Simulation summary

crystal	space group	theory	result	observed
Rb<sub>2</sub>Zr(AsO<sub>4</sub>)<sub>2</sub>	#147	r2SCAN meta-GGA	main component V<sub>zz</sub> of the EFG tensor at Rb -3.70 ×10²¹ V/m²; η<sub>Q</sub>(Rb) 0.00; Rb NQCC (absolute value) 11.9 MHz; highest nuclear quadrupole resonance frequency of rubidium 5.97 MHz; main component V<sub>zz</sub> of the EFG tensor at Zr 0.34 ×10²¹ V/m²; η<sub>Q</sub>(Zr) 0.00	-
ZnMnTeSe	#160	r2SCAN+rVV10	d<sub>NN</sub>(Zn–Se) 2.45 Å; d<sub>NN</sub>(Mn–Se) 2.54 Å; d<sub>NN</sub>(Zn–Te) 2.61 Å	-
Rb2TbSbTe4	P2/m	r2SCAN+rVV10	energy spacing of the two uppermost valence bands 0.23 eV	-
Y<sub>2</sub>FeGe<sub>4</sub>	#38	r2SCAN meta-GGA	d ln μ/d ln V of the magnetic moment μ 1.24; bulk modulus B 81.3 GPa	-
LaYAu<sub>2</sub>Si<sub>2</sub>	#164	r2SCAN meta-GGA	Fermi-level DOS including spin-orbit effects 0.38 per eV per atom	-
NbVPd<sub>4</sub>	#12	r2SCAN meta-GGA	total magnetic moment per atom 0.00 μB/atom	-
TiRhPdAl	I-4m2	r2SCAN meta-GGA	highest nuclear quadrupole resonance frequency of palladium 7.71 MHz; main component V<sub>zz</sub> of the EFG tensor at Al 0.20 ×10²¹ V/m²; η<sub>Q</sub>(Al) 0.00; Al NQCC (absolute value) 0.702 MHz; highest nuclear quadrupole resonance frequency of aluminum 0.211 MHz	-
In<sub>5</sub>Ga<sub>2</sub>Sn<sub>4</sub>	#12	r2SCAN meta-GGA	E<sub>f</sub> 0.09 eV/atom	-
α-tin(II) sulfide	#62	r2SCAN+rVV10 shifted to the HSE06 gap	refractive index in the long-wavelength limit 3.49; high-frequency dielectric constant ε<sub>∞</sub> 12.2; refractive index n (λ = 589 nm) 4.52; birefringence in the long-wavelength limit 0.199; birefringence (λ = 589 nm) 0.847; photon energy at which the direct absorption coefficient reaches 1 μm⁻¹ 1.56 eV	electronic permittivity 14 (single crystal, along c, 300 K, oscillator fit to polarised far-infrared reflectivity); SnS (Pnma): refractive index 3.6 (single crystal, doped, infrared reflectivity)
La<sub>2</sub>NiPt<sub>4</sub>Sb<sub>3</sub>	#115	r2SCAN meta-GGA	ρ 11.4 g/cc	-
Y<sub>17</sub>Mg<sub>11</sub>Pt<sub>8</sub>	#47	r2SCAN meta-GGA	partial DOS of Y 4d states at E<sub>F</sub> per eV and Y atom 1.00; partial DOS of Pt 5d states at E<sub>F</sub> per eV and Pt atom 0.13	-
La<sub>4</sub>MgSn<sub>12</sub>	#229	r2SCAN meta-GGA	reflectance at 450 nm 66 %; reflectance at 550 nm 65 %; reflectance at 633 nm 67 %; reflectance at 650 nm 68 %	-